First-principles data

## cubic MgTiRhAl (F-43m, #216)
PET-OMAD-S+D3(BJ) (machine-learned potential) results
longitudinal acoustic velocity (polycrystalline average): 6.218 km s⁻¹
transverse wave speed c_T in a polycrystalline solid: 3.268 km s⁻¹
Debye temperature from elastic constants: 446.7 K

## tetragonal Ta3NbMo2 (P4/mmm, #123)
MACE-MPA-0 (machine-learned potential) results
bulk modulus B: 233 GPa

## hexagonal Ba2Zn2SiGa (P-6m2, #187)
HSE06 results
electronic density of states near the Fermi level (within about 0.2 eV): 0.476 states/eV per atom

## InGaAs2 (P3m1)
PBEsol results
ΔH_f: -0.2 eV per atom

## K2AlF6 (P-3m1)
HSE06 results
remark: doubtful: the run may have ended in a false, metastable or unconverged electronic or spin state
min. optical phonon freq. at Γ (imag. as negative): -125.8 cm-1

## PdPt2Sb2 (R-3m), +2% uniaxial strain along [1-100], other dimensions held
HSE06 results
calculated energy gap: 0.0 eV

## MgCd2HgTe4 (I-42m)
PET-OMAD-S (machine-learned potential) results
min. optical phonon freq. at Γ (imag. as negative): 25.00 cm-1
directionally averaged lattice thermal conductivity κ_L at 300 K: 1.520 W m⁻¹ K⁻¹
κ_lat ⊥ c at 300 K: 1.589 W m⁻¹ K⁻¹
c-axis κ_lat at 300 K: 1.382 W m⁻¹ K⁻¹
direction-averaged lattice contribution to the thermal conductivity at 300 K with every element isotopically pure: 1.528 W m⁻¹ K⁻¹

## tetragonal BiTaS4 (I4_1/a, #88)
PBEsol results
remark: doubtful
hole effective mass m_h* harmonically averaged over directions: 0.717 mₑ

## rhombohedral NaSr2O6I (R-3, #148)
rMGGAC results
average electron effective mass: 0.62 mₑ

## rhombohedral Zn5S2Se3 (R3m, #160)
BLYP+D3 results
V/N: 21 A^3/atom

## In2GaAlSb4 (Pm)
PBEsol+SOC results
remark: doubtful: it includes the strain energy of another functional's geometry
ΔH_f: -0.1 eV per atom

## cubic Nb2WMo (F-43m, #216)
MS-PBEl results
electronic density of states near the Fermi level (within about 0.2 eV): 0.615 states/eV per atom
average v_F: 7.796 10⁵ m/s

## rhombohedral Sb2Se2Te (R3m, #160)
SevenNet-l3i5+D3(BJ) (machine-learned potential) results
V/N: 28 A^3/atom
expt.: volume 28.79 Å³/atom (diffraction)

## tetragonal LaRh2B2N (I4/mmm, #139)
LAK results
ΔH_f: -1.0 eV per atom

## rhombohedral MgCd2ZnSe4 (R3m, #160)
r2SCAN+D4 results
static dielectric constant: 9

## FrLuTe2 (P63/mmc)
optB86b-vdW results
remark: doubtful: it includes the strain energy of another functional's geometry
ΔH_f: -1.3 eV per atom

## WMo3 (Immm), on the lattice of TiMo3
PBEsol results
electronic density of states near the Fermi level (within about 0.2 eV): 0.562 states/eV per atom
average v_F: 7.137 10⁵ m/s
orientationally averaged unscreened plasma frequency: 8.293 eV
orientation-averaged ρλ product: 6.521 10⁻¹⁶ Ω m²

## trigonal TaWMo2S8 (P3m1, #156), +1.5% equibiaxial strain in (0001)
MVS results
electronic density of states near the Fermi level (within about 0.4 eV): 0.175 states/eV per atom

## tetragonal MoNi5 (P4/mmm, #123)
r2SCAN results
electronic density of states near the Fermi level (within about 0.4 eV): 1.096 states/eV per atom
spin polarization near the Fermi level: -54.61 %
highest zone-center phonon frequency of the computed cell: 289.5 cm-1
largest on-site spin moment: 0.834 μ_B

## orthorhombic Ta5Mo (Cmmm, #65)
PBEsol results
electronic density of states near the Fermi level (within about 0.2 eV): 1.122 states/eV per atom
G_H: 67.83 GPa
Young's modulus (Voigt–Reuss–Hill average): 184.4 GPa
orientationally averaged unscreened plasma frequency: 7.071 eV
orientation-averaged ρλ product: 5.823 10⁻¹⁶ Ω m²
isotropic Poisson ratio (VRH): 0.359

## TaWV2Ge2 (P4mm)
r2SCAN+D3(BJ) results
remark: doubtful: the cell and its end members may not have kept one structure
excess enthalpy over a mechanical mixture of P4/nmm TaVGe and P4/nmm WVGe: 3.269 meV per atom

## hexagonal Cr3SnGe2 (P6/mmm, #191)
PBEsol results
electronic density of states near the Fermi level (within about 0.2 eV): 0.900 states/eV per atom
G_H: 92.84 GPa
Young's modulus (Voigt–Reuss–Hill average): 233.8 GPa
c11: 307.8 GPa
c12: 116.2 GPa
c13: 80.40 GPa

## trigonal HfPtS3Se (P3m1, #156)
HSE06+D3(BJ) results
V/N: 20 A^3/atom

## monoclinic InSb3STe5 (Pm, #6)
MACE-MPA-0+D3(BJ) (machine-learned potential) results
ΔH_f: -0.2 eV per atom

## CoPdNi4 (Cmmm), +1.5% biaxial strain in the (001) plane
PBEsol results
electronic density of states near the Fermi level (within about 0.2 eV): 1.391 states/eV per atom
spin polarization near the Fermi level: -79.03 %
largest on-site spin moment: 1.870 μ_B
strain energy per atom: 4.200 meV per atom
mean in-plane stress (negative in compression): 3.822 GPa

## orthorhombic Ca4NSbTe (Cmcm, #63)
r2SCAN results
V/N: 26 A^3/atom

## CrTiCoSi (F-43m)
SevenNet-0 (machine-learned potential) results
remark: without LO-TO splitting
ω_max(Γ): 286 cm-1

## trigonal Na2NiO2 (P-3m1, #164)
CHGNet 0.3.0 (machine-learned potential) results
remark: doubtful: it relaxed to a cell whose proportions differ from the given one's by over 8%
c11: 83.07 GPa
c12: 31.06 GPa
c13: 2.06 GPa
c33: -6.69 GPa
c44: -4.77 GPa

## Ba2TaS2Se2 (I4/mmm)
PBEsol results
electronic density of states near the Fermi level (within about 0.2 eV): 0.473 states/eV per atom
G_H: 32.22 GPa
Young's modulus (Voigt–Reuss–Hill average): 83.14 GPa
c11: 151.1 GPa
c12: 41.34 GPa
c13: 27.73 GPa

## tetragonal YHfCu4 (P4/mmm, #123)
r2SCAN+SOC results
electronic density of states near the Fermi level (within about 0.2 eV): 0.387 states/eV per atom

## In4AlPAs4 (Imm2), +1% uniaxial strain along [100]
r2SCAN results
strain energy per atom: 0.721 meV per atom
σ_uniaxial (tensile > 0): 0.861 GPa

## tetragonal Cd3MgSe4 (I-42m, #121)
r2SCAN0 results
V/N: 28 A^3/atom